DFT results

r2SCAN+rVV10 gives Bi(HSeO3)(SeO3) in Cc a formation enthalpy of -1.04 eV/atom.
r2SCAN+rVV10 gives Ca(BF4)2 in R-3 a volume per atom of 11.1 Å^3/atom. In experiments on Ca(BF4)2 (Pbca), the volume is 12.56 Å³/atom (diffraction).
r2SCAN with HSE06 band edges predicts that Cl_O in delafossite InCuO2 in R-3m, rhombohedral (defect formation energy minimized over growth conditions) has a defect formation energy of the +1 charge state for E_F at the valence band edge of 1.50 eV, a defect formation energy of the 0 charge state for E_F at the valence band edge of 3.08 eV and a defect formation energy of the -1 charge state for E_F at the valence band edge of 5.10 eV.
DFT (r2SCAN) gives a V_Zn-V_Zn pair in zinc-blende ZnSe (remark: v_Zn–v_Zn can rearrange into a lower defect) a binding energy E_b ((V_Zn-V_Zn)^{2-} from V_Zn^{-} + V_Zn^{-}, energy cost of separating the pair) of 0.20 eV, a binding energy E_b ((V_Zn-V_Zn)^{3-} from V_Zn^{2-} + V_Zn^{-}, energy cost of separating the pair) of -0.32 eV and a binding energy E_b ((V_Zn-V_Zn)^{4-} from V_Zn^{2-} + V_Zn^{2-}, energy cost of separating the pair) of -1.70 eV.